NiAs-type CoSb (P63/mmc) / r²SCAN / bulk modulus B_0 112 GPa
NiTi2Te5 (#6) / r²SCAN+rVV10 / average volume per atom 25.6 Å³ per atom
RbK2LiGe2Si2(101) (#62) / r²SCAN (remark: may be polar) / surface energy per unit area 0.34 J/m2
CaAl2TaS6 (P-1) / r²SCAN / crystallographic density D_x 3.44 g/cm³ / E_compound − E_competing phases 37 meV atom⁻¹ / atomization energy per atom 4.96 eV/atom / DOS(E_F) 0.09 per eV per atom
VSe2 (#205) / r²SCAN+rVV10 / bulk modulus B_0 82 GPa [lab value: VSe2 (1T trigonal, P-3m1): bulk modulus 46.5 GPa (300 K, high-pressure powder x-ray diffraction)]
Bi2Mg8Te5 (C2) / HSE06 / calculated smallest direct band-gap energy E_g,dir 2.23 eV
RuIrO5 (P21/c) / r²SCAN+rVV10 / average volume per atom 11.2 Å³ per atom
Ag3B7O13Cl (F-43c) / r²SCAN / largest atom-resolved magnetic moment 0.50 Bohr magnetons / magnetization 0.00 T / E(lowest non-FM order) − E(FM) -29 meV per magnetic atom
Na3Os2Sb5 (Pc), no spin / r²SCAN / average volume per atom 23.7 Å³ per atom
clinopyroxene ZnSiO3 / the RPA on two polymorphs / change in the energy above the starting phase on going from DFT to RPA 0.0 meV atom⁻¹ / ΔE_RPA relative to the initial structure 0.0 meV atom⁻¹
Sc16PtGa6Al9 (#225) / r²SCAN / bulk modulus B_0 84 GPa
Rh4Zn3Ge (Im-3m) / r²SCAN (remark: the crystal is unstable) / energy to release solid Zn 0.98 eV per Zn atom
Pb3O2 (#166) / r²SCAN+rVV10 / magnetization M 0.00 Bohr magnetons per atom
Mg3VO4 (#166) / r²SCAN / magnetization M 0.00 Bohr magnetons per atom
Mn2Fe5 (#2) / r²SCAN / crystallographic density D_x 7.46 g/cm³ / E_compound − E_competing phases 112 meV atom⁻¹ / atomization energy per atom 4.14 eV/atom / DOS(E_F) 0.72 per eV per atom
Lu3InC (#63) / r²SCAN / crystallographic density D_x 9.89 g/cm³ / E_compound − E_competing phases 134 meV atom⁻¹ / atomization energy per atom 5.17 eV/atom / DOS(E_F) 0.24 per eV per atom
Sc2ZrO5 (#14), no spin / r²SCAN+rVV10 / ΔE_f -3.79 eV/atom
Zn2Al5P9 (I-4m2) / r²SCAN / crystallographic density D_x 2.83 g/cm³ / E_compound − E_competing phases 99 meV atom⁻¹ / atomization energy per atom 3.71 eV/atom / DOS(E_F) 0.02 per eV per atom
TlRuO4 (I41/a) / r²SCAN / ΔE_f -0.86 eV/atom
YScMnNiIr (#13), no spin / r²SCAN / crystallographic density D_x 8.38 g/cm³ / atomization energy per atom 4.95 eV/atom / DOS(E_F) 1.099 per eV per atom
La2TiAu4O2 (P-1) / r²SCAN / average volume per atom 18.7 Å³ per atom
AgIn4As3 (#164) / r²SCAN+rVV10 / bulk modulus B_0 48 GPa
HfZr2O6 (#29) / r²SCAN / average volume per atom 11.3 Å³ per atom
Sc2Bi (#129) / r²SCAN+rVV10 / shear modulus 41.5 GPa / tensile modulus 104 GPa
CuRh2O6 (#58) / r²SCAN+U+rVV10 / ΔE_f -0.79 eV/atom
La2WO5 (#2) / r²SCAN / ΔE_f -3.10 eV/atom
YBiIrO5 (#2) / r²SCAN+rVV10 / largest atom-resolved magnetic moment 0.31 Bohr magnetons / magnetization 0.00 T
CsAg2Fe3F12 (P1) / HSE06 / calculated band-gap energy 2.95 eV
VO (Cmcm) / r²SCAN+U / crystallographic density D_x 5.55 g/cm³ / E_compound − E_competing phases 19 meV atom⁻¹ [lab value: VO (Fm-3m): density 5.758 g/cm³]
Cr2SnBi (#187) / r²SCAN+rVV10 / ΔE_f 0.13 eV/atom
PaSn (#71) / r²SCAN+rVV10 / ΔE_f -0.06 eV/atom
Ni3Mo8N12 (P312) / r²SCAN+DMFT at 600 K with a fixed double counting, paramagnetic / band gap of the paramagnetic state from DMFT 0.0 eV / largest equal-time local moment ⟨m_z²⟩^(1/2) from dynamical mean-field theory (DMFT) 2.04 Bohr magnetons / maximum persistent local moment μ_loc (one Cartesian component, paramagnetic DMFT) 1.39 Bohr magnetons